First-principles data

When Sr2ZrRuO6 (I4/m) (+3.6% (001) biaxial strain) is calculated with WC, the total magnetic moment per atom is 0.20 Bohr magnetons per atom. When Nb3VN4 (Pm-3m) is calculated with PBE, the total magnetic moment per atom is 0.14 Bohr magnetons per atom. We ran PBEsol on NiAs-type CrSe (P63/mmc) (+1.8% shear strain between [1-100] and [0001]) (remark: not the ground state) and found that its total magnetic moment per atom is 1.95 Bohr magnetons per atom. When LaInNi2O6 (R3) is calculated with WC, the total magnetic moment per atom is 0.08 Bohr magnetons per atom. When ScLaBiFeO6 (R3) (+1.6% biaxial strain in the (0001) plane) is calculated with PBE, the total magnetic moment per atom is 0.50 Bohr magnetons per atom. We ran B3LYP on yttrium chromite (R-3c) (-1.5% (0001) biaxial strain) and found that its total magnetic moment per atom is 0.00 Bohr magnetons per atom. When unstrained FeNi (alloy, Fm-3m) is measured, the saturation moment per atom is 1.64 μB (magnetic induction). When tetrataenite (FeNi) ((001)-plane biaxial strain: +2%, cell clamped out of plane) is calculated with PW91, the total magnetic moment per atom is 1.63 Bohr magnetons per atom. We ran PBE+U on CaScMn2O6 (Pmn21) and found that its total magnetic moment per atom is 0.70 Bohr magnetons per atom. We ran PBEsol on FeCoB2 (P21/m) (-2% (100) biaxial strain) and found that its total magnetic moment per atom is 0.24 Bohr magnetons per atom. We ran LDA on a 2D form of vanadium disulfide (uniaxial strain of +1.5% in the sheet plane, transverse to the shortest primitive vector) and found that its total magnetic moment per atom is 0.18 Bohr magnetons per atom. When a 2D form of TiVS4 is calculated with PBEsol (remark: doubtful), the total magnetic moment per atom is 0.04 Bohr magnetons per atom. When double perovskite Ba2CoMoO6 (-1% (001) biaxial strain) is calculated with r2SCAN, the total magnetic moment per atom is 0.30 Bohr magnetons per atom. When CoCu (Pmmn) (in the unit cell of PtCu) is calculated with PBE, the total magnetic moment per atom is 0.87 Bohr magnetons per atom. When rhodochrosite (MnCO3) (R-3c) is calculated with PBEsol, the total magnetic moment per atom is 0.00 Bohr magnetons per atom. We ran MS2 on a 2D form of ferrous bromide and found that its total magnetic moment per atom is 1.33 Bohr magnetons per atom. When Hf3Co3Ge2Si (P-6) is calculated with LAK (remark: doubtful), the total magnetic moment per atom is 0.37 Bohr magnetons per atom. When Mn3InGaO6 (Cm) is calculated with PBE+U, the total magnetic moment per atom is 0.00 Bohr magnetons per atom. We ran r2SCAN on RbK2Mn2F7 (I4/mmm) and found that its total magnetic moment per atom is 0.00 Bohr magnetons per atom. We ran PBEsol on CoPtCu4 (R-3m) and found that its total magnetic moment per atom is 0.28 Bohr magnetons per atom. We ran r2SCAN on AgNiAsO4 (Cmcm) and found that its total magnetic moment per atom is 0.00 Bohr magnetons per atom. When Mg7V (I4/mmm) ((110)-plane biaxial strain: +2.4%, cell clamped out of plane) is calculated with PBE, the total magnetic moment per atom is 0.00 Bohr magnetons per atom. When LiHFePO5 (P-1) (spins ferromagnetic) is calculated with mBJ, the total magnetic moment per atom is 0.56 Bohr magnetons per atom. We ran HSE06 on BaFe2TiO6 (R3) (in the unit cell of BaFe2HfO6) and found that its total magnetic moment per atom is 0.00 Bohr magnetons per atom. When Ni5Au3 (I4/mmm) (-2% (110) biaxial strain) is calculated with LDA, the total magnetic moment per atom is 0.25 Bohr magnetons per atom.